| Formula | Space group | System | lab value | Theory | Remark | Mean atomic volume [Å3/atom] |
|---|---|---|---|---|---|---|
| GdCo2IrPt2 | #74 | - | - | hybrid DFT (HSE06) | doubtful: the cell isn't fully relaxed | 17.1 |
| Sb3Se2 | #166 | under biaxial strain of -3.6% in the (0001) plane | - | SevenNet-l3i5 (machine-learned potential) | - | 27.9 |
| KBaAs | F-43m | - | - | AFQMC | - | 39.1 |
| K6PbGeSe6 | Cm | - | - | DFT-PBEsol | - | 32.5 |
| HfSiC2 | P3m1 | - | - | DFT (r2SCAN) | - | 13.1 |
| CuS | P42/mmc | - | CuS (P63/mmc): volume 17.01 Å³/atom (diffraction) | DFT (r2SCAN) | - | 17.8 |
| Cu2CdSnSeTe3 | #8 | +3% axial strain in the [010] direction | - | DFT (LDA) | - | 27.8 |
| Ga4SiO8 | #12 | - | - | DFT (r2SCAN) | - | 10.5 |
| InAl3AsSb3 | #8 | - | - | DFT-PBEsol | - | 28.7 |
| Ba2HfTaO6 | Fm-3m | - | - | DFT-PBEsol | - | 13.9 |
| tellurium (Te) | #148 | - | Te (P3121): volume 33.94 Å³/atom (diffraction) | DFT (r2SCAN) | doubtful: two programs disagree under PBEsol | 36.9 |
| molybdenum(VI) sulfide (MoS3) | #74 | - | - | DFT (LDA) | - | 18.0 |
| Ca2Pt3Cu | #166 | - | - | optB86b-vdW | - | 18.1 |
| Cr3SnGe2 | P6/mmm | - | - | HSE12s | - | 15.6 |
| Pt2Cu3 | R-3m | +1.2% biaxial strain in the (0001) plane | - | hybrid DFT (HSE06) | - | 13.6 |
| antiperovskite La3InO | #221 | +1.5% axial strain in the [110] direction | - | DFT (r2SCAN) | - | 26.5 |
| chalcopyrite magnesium silicon arsenide | - | - | - | DFT (r2SCAN) | - | 23.4 |
| Ca2YAgSe4 | #10 | - | - | DFT (LDA) | - | 23.4 |
| RuGa2 | #70 | under biaxial strain of +1% in the (100) plane | - | PET-OMAD-S (machine-learned potential) | - | 14.0 |
| V2Cr3 | #139 | under biaxial strain of +0.5% in the (110) plane | - | MACE-MPA-0 (machine-learned potential) | - | 12.4 |
| CaO2 | Cmcm | +3% biaxial strain in the (001) plane | - | DFT (r2SCAN) | - | 14.7 |
| LaLu3N2Se2F2 | #8 | - | - | DFT (r2SCAN) | - | 18.9 |
| η-Mn3N2 | I4/mmm | -2.4% uniaxial strain along [001] | - | MS-B86bl | - | 10.0 |
| CdZn4O5 | C2/m | - | - | hybrid DFT (HSE06) | - | 10.4 |
| Cs2NaRhCl6 | #225 | - | - | DFT (r2SCAN) | - | 27.2 |
| AgCuGa2Se4 | #121 | - | - | BEEF-vdW | - | 24.8 |
| ZrCo2P2 | #164 | at 4.5 GPa | - | WC | - | 13.5 |
| NaAlSnTe4 | I-4 | - | - | DFT-PBEsol | - | 35.8 |
| TiIr7 | #225 | under biaxial strain of -1% in the (001) plane | - | PET-OMat-S (machine-learned potential) | - | 14.4 |
| Y6Zn3AlGa2 | Immm | +2.4% uniaxial strain along [001] | - | DFT-PBEsol | - | 22.3 |
| Sr2AgSb | #166 | - | - | DFT (r2SCAN) | - | 31.3 |
| germanium ditelluride (GeTe2) | #152 | - | - | PET-MAD-S 1.6 (machine-learned potential) | - | 34.3 |